According to SevenNet-0 (machine-learned potential), Ti5Ni3 (space group P4/mmm) (-1.2% biaxial strain in the (001) plane) has a strain energy of 1.606 meV per atom and an average in-plane stress (σxx + σyy)/2 (tensile > 0) of -1.472 GPa.
According to DFT-HSE06, La3TiO4Cl5 (space group Pnma) has an a of 16.87 Å, a cell length b of 4.056 Å, a lattice constant c of 14.75 Å, a volumetric mass density of 4.644 g cm⁻³, an average nearest-neighbour interatomic distance of 2.420 Å and a minimum distance from La to its nearest neighbors of 2.269 Å. When it is measured, a = 16.76, b = 4.099, c = 14.634 Å (single crystal, single-crystal structure determination, on the paper's own axes).
According to DFT-HSE06, Zr3RuZn2 (space group I4/mmm) (I4/mmm order with 56% unlike pairs) (remark: doubtful: the average over energy may be far from the value at the Fermi level itself, and can even change the other way) has a density of states within about 0.4 eV of the Fermi energy of 0.344 states/eV per atom.
At the DFT-PBEsol level, ScWMo4 (space group C2/m) (-2% uniaxial strain along [001]) shows a V/N of 16 Å³ per atom.
According to r2SCAN+D3(BJ), p-chloranil (C6Cl4O2) (at 4.5 GPa) (remark: doubtful) has an electron effective mass of 2.26 mₑ.
At the PET-MAD-S 1.6+D3(BJ) (machine-learned potential) level, Y4P3Bi (space group Pm-3m) (at 0.5 GPa) shows a V/N of 25 Å³ per atom.
According to DFT-HSE06, CuAl2SbSe2 (space group I-4m2) has a theoretical direct band gap of 1.104 eV and a directional harmonic mean hole mass ⟨1/mh*⟩⁻¹ of 0.294 mₑ.
According to DFT-r2SCAN, Nb4W5Mo (space group P4/mmm) (-0.8% uniaxial strain along [100]) has a V/N of 17 Å³ per atom.
At the DD-RSH-CAM level, orthorhombic MgSiN2 (space group Pna2_1) (+1.6% uniaxial strain along [001], other dimensions held) shows a theoretical direct band gap of 6.657 eV. When MgSiN2 (Pna21) is measured, the smallest direct gap is 6.35 eV (film, optical transmittance).
According to DFT-HSE06, Ge4STe3 (space group R3m) (+0.5% biaxial strain in the (0001) plane) has a V/N of 26 Å³ per atom.
According to PBEsol+SOC, U2TlSe6 (space group Immm) (+2.4% biaxial strain in the (001) plane) has a magnetic moment per atom of 0.3 μB per atom.
According to HSE06+D3, C3H3IN2O3 (space group P21/m) has a theoretical direct band gap of 3.967 eV.
At the rev-vdW-DF2 level, In3GaSe4 (space group R3m) (+2% biaxial strain in the (0001) plane) shows a V/N of 29 Å³ per atom.
At the rSCAN level, PdPtSe2O6 (space group P-1) (-3% uniaxial strain along [001]) shows an electron effective mass of 1.56 mₑ.
According to PBEsol+SOC, LuFeNS (space group P4/mmm) (remark: not the ground state) has a magnetic moment per atom of 0.8 μB per atom.
At the DFT-PBEsol level, RhCo6Pt (space group P-6m2) shows a density of states within about 0.2 eV of the Fermi energy of 0.853 states/eV per atom, a spin polarisation near the Fermi level of -34.58 %, a largest local magnetic moment (spin contribution) of 1.705 μB, a MAE per atom (> 0 for easy axis) of 0.053 meV per atom, a MAE density (easy axis if positive) of 0.733 MJ/m³ and an orbital magnetic moment μL of the most magnetic species of 0.068 μB.